Simulation summary

marcasite-type CrSb2 by DFT (PBE) → net magnetization 0.00 μ_B/atom; vs experiment: CrSb2 (I4/mcm): saturation moment per atom = 0.4 μB (saturation moment)
RbKO (R-3m) by DD-r2SCANH with spin-orbit coupling → calculated VBM–CBM gap 4.30 eV
La(CN2)I (P21/m), compare: mixture by PBEsol against the same mixture → energy above the competing phase assemblage at the GGA-PBEsol level 12 meV atom⁻¹
α-MnO2 by hybrid DFT (HSE06) → maximum local magnetic moment 2.58 Bohr magnetons, magnetic polarization J 0.00 T, energy change from FM to the most stable non-FM ordering -24 meV per magnetic atom; vs experiment: MnO2 (rutile, P42/mnm): ordered moment = 2.34 μB (for Mn, neutron scattering)
Rb3CoCl5 (P2221) by r2SCAN+U+rVV10 → formation energy per atom -1.82 eV atom⁻¹
Ag3VS4 (Pmn21) by hybrid DFT (HSE06) → calculated direct gap E_g^dir 1.60 eV
Ta3Ir (Pm-3n) by DFT (PBE) → ρ_calc 17.70 g/cm^3, decomposition energy (negative if stable) -167 meV atom⁻¹, cohesive energy (E_coh) 8.42 eV atom⁻¹, density of states at the Fermi level 0.36 per eV per atom
Ta3VC3 (R3m) by DFT (r2SCAN) → formation energy per atom -0.66 eV atom⁻¹